Task: estimate the r2SCAN+rVV10 result for Ca6P3O (space group Cmc2_1, #36).
Answer: atomic volume 25.5 Å³ per atom

Task: estimate the r2SCAN result for Sc6TaO12 (space group R-3, #148).
Answer: atomic volume 11.4 Å³ per atom

Q: What does r2SCAN give for Ni6Sn2Si (space group P-62m)?
A: The atomic volume is 13.2 Å³ per atom.

Task: estimate the r2SCAN result for K2SnSi6O15 (space group P-1, #2).
Answer: atomic volume 13.6 Å³ per atom

Q: What does r2SCAN+rVV10 give for Sn3Te3Se (space group P2_1/m, #11)?
A: The atomic volume is 30.9 Å³ per atom.

Q: What does r2SCAN give for ScFe4P12 (space group Im-3, #204)?
A: The atomic volume is 13.5 Å³ per atom.

Task: estimate the r2SCAN+rVV10 result for BaCd2As2S6 (space group Cmce, #64).
Answer: atomic volume 24.3 Å³ per atom

Task: estimate the r2SCAN result for LaPt3P (space group P4mm, #99).
Answer: atomic volume 18.4 Å³ per atom

Q: What does r2SCAN give for MgCuZn11 (space group C2/m, #12)?
A: The atomic volume is 14.7 Å³ per atom.

Task: estimate the r2SCAN result for Na3Ce2CrS6 (space group C2/m, #12).
Answer: atomic volume 22.7 Å³ per atom

Q: What does r2SCAN give for Bi(HSO4)3 (space group P6_3, #173)?
A: The atomic volume is 11.7 Å³ per atom.

Task: estimate the r2SCAN+U result for SmCoB5O10 (space group P2_1/c, #14).
Answer: atomic volume 9.1 Å³ per atom
Measurements on it find a volume of 9.06 Å³/atom (diffraction).

Task: estimate the r2SCAN+rVV10 result for Fr2KTmCl6 (space group Fm-3m, #225).
Answer: atomic volume 33.5 Å³ per atom

Q: What does r2SCAN give for TiOF2 (space group C222_1, #20)?
A: The atomic volume is 12.4 Å³ per atom.

Task: estimate the r2SCAN result for NbMnCoRu (space group F-43m, #216).
Answer: atomic volume 14.1 Å³ per atom

Q: What does r2SCAN give for Ti3CSbN (space group P-3m1, #164)?
A: The atomic volume is 13.0 Å³ per atom.

Task: estimate the r2SCAN+rVV10 result for RbTlS4 (space group P1, #1).
Answer: atomic volume 28.4 Å³ per atom

Q: What does r2SCAN give for Sc4NS (space group C2/m, #12)?
A: The atomic volume is 18.4 Å³ per atom.

Q: What does r2SCAN give for BaMgAu2 (space group R-3m)?
A: The atomic volume is 27.0 Å³ per atom.

Task: estimate the r2SCAN+rVV10 result for Na2MnTe2 (space group Ibam).
Answer: atomic volume 28.7 Å³ per atom

Q: What does r2SCAN+U give for K2PbCu(NO2)6 (space group Fmmm, #69)?
A: The atomic volume is 13.7 Å³ per atom.
Measurements on K2PbCu(NO2)6 (Fm-3) find a volume of 13.81 Å³/atom (diffraction).

Task: estimate the r2SCAN result for La2Pt4ZnSn3 (space group P-4m2, #115).
Answer: atomic volume 22.0 Å³ per atom

Task: estimate the r2SCAN result for Fr2HgF5 (space group P4/mmm, #123).
Answer: atomic volume 24.7 Å³ per atom

Task: estimate the r2SCAN+rVV10 result for Cs2SeCl4 (space group I4/mmm).
Answer: atomic volume 36.3 Å³ per atom

Task: estimate the r2SCAN result for Pd12CuIn3 (space group P4/mmm, #123).
Answer: atomic volume 15.5 Å³ per atom

Task: estimate the r2SCAN result for NaRuIrP2 (space group I-4m2, #119).
Answer: atomic volume 15.7 Å³ per atom

Q: What does r2SCAN give for Sc2Pd4Al3 (space group Cmce, #64)?
A: The atomic volume is 16.6 Å³ per atom.

Q: What does r2SCAN+U give for Ba2Nd2Fe4O11 (space group Cmmm, #65)?
A: The atomic volume is 12.8 Å³ per atom.
As measured, Ba2Nd2Fe4O11 (Pmna) has a volume of 12.74 Å³/atom (diffraction).

Task: estimate the r2SCAN+rVV10 result for francisite-type BiCu3O2(SeO3)2I.
Answer: atomic volume 15.0 Å³ per atom

Q: What does r2SCAN+rVV10 give for C8H8Br2O6 (space group P21/c)?
A: The atomic volume is 10.8 Å³ per atom.
When it is measured, the volume is 11.64 Å³/atom (293 K, diffraction).

Q: What does r2SCAN give for Ti9Fe2Ru18B8 (space group P4/mbm, #127)?
A: The atomic volume is 12.3 Å³ per atom.
Experimentally, it has a volume of 12.32 Å³/atom (293 K, diffraction).

Task: estimate the r2SCAN+rVV10 result for NaBa4Ge3S10Cl (space group P6_3, #173).
Answer: atomic volume 26.6 Å³ per atom
Experiment gives NaBa4Ge3S10Cl (P63) a volume of 26.21 Å³/atom (293 K, diffraction).